{"formula": "Ge11Si", "sg": "P3m1", "xc": "MACE-MPA-0 (machine-learned potential)", "remark": "without LO-TO splitting", "highest optical phonon frequency at Γ [cm-1]": 345}
{"formula": "MnCoNi2", "sg": "Pmmm, No. 47", "case": "uniaxial strain ∥ [100]: -3.6%", "xc": "GGA-PBEsol", "lattice parameter a [Å]": 2.373, "unit-cell edge length b [Å]": 3.574, "c-axis length [Å]": 4.925, "calculated density [g/cm³]": 9.194, "average nearest-neighbor distance ⟨d_NN⟩ [Å]": 2.373, "minimum first-shell coordination distance d_min of Co [Å]": 2.373}
{"formula": "Ag3Cu2In", "sg": "P-6m2", "xc": "PET-OMat-S (machine-learned potential)", "lowest Γ-point phonon frequency excluding acoustic modes (imaginary reported as negative) [cm-1]": 43.05}
{"formula": "wurtzite AlN", "sg": "P63mc", "xc": "GGA-PBEsol", "remark": "without LO-TO splitting", "highest optical phonon frequency at Γ [cm-1]": 715, "experiment": "AlN (F-43m): highest zone-centre phonon = 646 cm⁻¹ (film, infrared spectroscopic ellipsometry)"}
{"formula": "Pb4Si3C", "sg": "P3m1, No. 156", "xc": "GGA-PBE", "D(E) averaged from about 0.2 eV below to about 0.2 eV above E_F [states/eV per atom]": 0.272}
{"formula": "Y4HfZrO10", "sg": "Amm2, No. 38", "case": "(100) in-plane biaxial strain of +0.75%", "xc": "GGA-PBE", "mean atomic volume [A^3/atom]": 15.9}
{"formula": "AuAlCr4S8", "sg": "F-43m, No. 216", "xc": "GGA-PBE", "calculated density [g/cm³]": 4.453, "average nearest-neighbor distance ⟨d_NN⟩ [Å]": 2.347, "lattice parameter a [Å]": 10.09, "⟨d⟩ from the Au site to its 4 NNs [Å]": 2.430}
{"formula": "C15 LuAl2", "case": "at the lattice parameters of ScAl2", "xc": "r²SCAN", "theoretical energy gap [eV]": 0.00, "experiment": "unstrained LuAl2 (Fd-3m): band gap = 0 eV (a metal, no gap)"}
{"formula": "TiMnSi2", "sg": "P2_1, No. 4", "case": "uniaxial strain ∥ [001]: +1%", "xc": "GGA-PBEsol", "D(E) averaged from about 0.2 eV below to about 0.2 eV above E_F [states/eV per atom]": 0.642, "spin polarization near the Fermi level [%]": 5.76, "largest atomic spin magnetic moment [μ_B]": 0.593, "strain-induced change in total energy [meV atom⁻¹]": 0.768, "applied uniaxial stress (σ > 0 for tension) [GPa]": 1.929}
{"formula": "Sc2Fe2N3Cl3", "sg": "P-6m2, No. 187", "xc": "SevenNet-l3i5 (machine-learned potential)", "remark": "not the ground state", "lowest Γ-point phonon frequency excluding acoustic modes (imaginary reported as negative) [cm-1]": -227.8}
{"formula": "ZnCl2 (zinc chloride)", "case": "nanosheet, in-plane strain: +1%, biaxial", "xc": "HSE06@PBE", "electron affinity [eV]": 3.14}
{"formula": "BaCaZr2O6", "sg": "Imm2, No. 44", "xc": "rigid-ion Morse (force field)", "mean atomic volume [A^3/atom]": 14.0}